Simulation summary

crystal  symmetry  system  method  result  expt.
ZrWO5  P4/n  -  r²SCAN+U  density 6.02 g/cm³; energy above competing phases 147 meV/atom  -
CsVWO6  Cc  -  at 0 K, r²SCAN  largest clamped Pockels coefficient r 21.48 pm/V; largest clamped n³r over the permittivity along the field 7.41 pm/V; clamped n³r in the best direction 246.8 pm/V  -
Ti2W3Re2Os  R-3m  (11-26) surface  r2SCAN  surface energy 3.69 J/m²  -
Ba2Re2O9  Pnma  (110) surface  r2SCAN  surface energy 0.37 J/m²  -
CaAlB3O7  P3m1  -  r2SCAN  calculated band gap 6.66 eV  -
Cs4FeWO8  P21/m  -  r²SCAN+U  formation energy -1.87 eV per atom  -
SmNiO3  R-3c  -  r2SCAN  formation energy -2.48 eV per atom  -
CsIO3  R3m  -  r2SCAN  calculated least direct gap 3.51 eV  band gap = 4.2 eV (powder)
Mg3Al2B10  P6/mmm  -  r2SCAN  magnetic moment 0.00 μB per atom  -
AgInS2  R3m  -  r2SCAN  bulk modulus 70 GPa  AgInS2 (chalcopyrite, I-42d): bulk modulus = 54.1 GPa
Cs4MgBi2  P21/c  -  r²SCAN, at 300 K with vibrations  volume at 300 K with vibrations by r2SCAN 55.50 Å³ per atom  -
rock-salt GaN  Fm-3m  -  a thermal average over PBEsol's bands (fitted to HSE06's)  holes' conductivity mass on HSE06's bands 0.603 mₑ  -
HfTaCo  P4/mbm  (111) surface, nonmagnetic calculation  r2SCAN  surface energy 2.53 J/m²  -
TaRu3C  Pm-3m  (110) surface  r2SCAN  surface energy 2.17 J/m²  -
Ti2Nb3Co4CuGe4Si  I-4m2  -  HSE06  calculated band gap 1.01 eV  -
BaW6Br3Cl11  P1  -  r2SCAN  shear modulus 4 GPa; Young's modulus 11 GPa  -